Formula & Symmetry & System & Method & Remark & Result & experiment \\
\hline
rhombohedral Au$_5$Ag & R32, rhombohedral & - & DFT-PBEsol & - & density of states within about 0.2 eV of the Fermi level 0.308 states/eV per atom; Drude plasma energy (mean over directions) 8.051 eV; Drude plasma energy (in the basal plane) 8.102 eV; Drude plasma energy (along c) 7.946 eV; resistivity times mean free path, ρλ (mean over directions) 9.121 10⁻¹⁶ Ω m²; resistivity times mean free path, ρλ (in the basal plane) 8.958 10⁻¹⁶ Ω m² & - \\
InAlP2 & R-3m & - & WC & - & density of states within about 0.2 eV of the Fermi level 0.474 states/eV per atom; mean Fermi velocity 5.774 10⁵ m/s & - \\
B1 hafnium monocarbide & - & at 8 GPa & DFT-PBEsol & - & density of states within about 0.2 eV of the Fermi level 0.143 states/eV per atom; shear modulus (Hill average) 208.1 GPa; Young's modulus (Hill average) 502.9 GPa; elastic constant C11 627.2 GPa; elastic constant C12 116.9 GPa; elastic constant C44 181.6 GPa & HfC (B1 NaCl, Fm-3m) at ambient pressure: C11 500 GPa (298 K), C12 114 GPa (298 K); HfC (Fm-3m) at ambient pressure: shear modulus 179 GPa (ceramic, 298 K, self-bonded sintered compact), C44 180 GPa; HfC (rocksalt, Fm-3m) at ambient pressure: Young's modulus 420 GPa (298 K) \\
bcc barium metal & - & at 6 GPa & DFT (LDA) & - & density of states within about 0.2 eV of the Fermi level 1.029 states/eV per atom & - \\
fluorite-type cobalt disilicide & Fm$\bar{3}$m, cubic & +1.5% uniaxial strain along [001], other dimensions held & DFT-PBEsol & - & density of states within about 0.2 eV of the Fermi level 0.346 states/eV per atom; mean Fermi velocity 7.411 10⁵ m/s; Drude plasma energy (mean over directions) 6.378 eV; Drude plasma energy (in the basal plane) 6.350 eV; Drude plasma energy (along c) 6.436 eV; resistivity times mean free path, ρλ (mean over directions) 9.344 10⁻¹⁶ Ω m² & unstrained CoSi2 (Fm-3m): plasma energy 5.8 eV (optical) \\
CrB-type vanadium monoboride & - & - & DFT-PBEsol & - & density of states within about 0.2 eV of the Fermi level 0.291 states/eV per atom; mean Fermi velocity 4.020 10⁵ m/s; Drude plasma energy (mean over directions) 4.219 eV; resistivity times mean free path, ρλ (mean over directions) 12.58 10⁻¹⁶ Ω m² & - \\
trigonal TaTiC & P3m1, trigonal & - & BLYP+SOC & - & density of states within about 0.2 eV of the Fermi level 0.991 states/eV per atom; mean Fermi velocity 2.555 10⁵ m/s & - \\
NaCl-type zinc(II) sulfide & - & - & DFT-PBEsol & doubtful & density of states within about 0.2 eV of the Fermi level 0.133 states/eV per atom & - \\
auricupride (AuCu$_3$) & - & at 12 GPa & vdW-DF2 & - & density of states within about 0.2 eV of the Fermi level 0.281 states/eV per atom & - \\
B2 ZrRu & - & - & DFT-PBE & - & density of states within about 0.2 eV of the Fermi level 0.320 states/eV per atom; mean Fermi velocity 6.548 10⁵ m/s & - \\
NaZnSb & P4/nmm & +2% biaxial strain in the (001) plane & PW91 & - & density of states within about 0.2 eV of the Fermi level 0.135 states/eV per atom & - \\
hexagonal Ti$_3$Sb & P6$_3$/mmc, hexagonal & - & DFT-r2SCAN & - & density of states within about 0.2 eV of the Fermi level 1.321 states/eV per atom & - \\
TiTaN2 & P-6m2 & on the lattice of HfTaN2 & DFT-PBEsol & - & density of states within about 0.2 eV of the Fermi level 0.486 states/eV per atom; mean Fermi velocity 3.520 10⁵ m/s; Drude plasma energy (mean over directions) 4.039 eV; Drude plasma energy (in the basal plane) 3.218 eV; Drude plasma energy (along c) 5.312 eV; resistivity times mean free path, ρλ (mean over directions) 12.15 10⁻¹⁶ Ω m² & - \\
hexagonal strontium disilicide (SrSi$_2$) & P6/mmm, hexagonal & on the lattice of SrGa2 & DFT-PBE & - & density of states within about 0.2 eV of the Fermi level 0.576 states/eV per atom; mean Fermi velocity 6.377 10⁵ m/s & - \\
orthorhombic VPd$_2$ & Immm, orthorhombic & - & r2SCAN+rVV10 & - & density of states within about 0.2 eV of the Fermi level 0.781 states/eV per atom; mean Fermi velocity 4.267 10⁵ m/s & - \\
ReGa2 & P63/mmc & - & DFT-PBEsol & - & density of states within about 0.2 eV of the Fermi level 0.345 states/eV per atom; Drude plasma energy (mean over directions) 3.651 eV; Drude plasma energy (in the basal plane) 3.818 eV; Drude plasma energy (along c) 3.292 eV; resistivity times mean free path, ρλ (mean over directions) 18.14 10⁻¹⁶ Ω m²; resistivity times mean free path, ρλ (in the basal plane) 17.25 10⁻¹⁶ Ω m² & - \\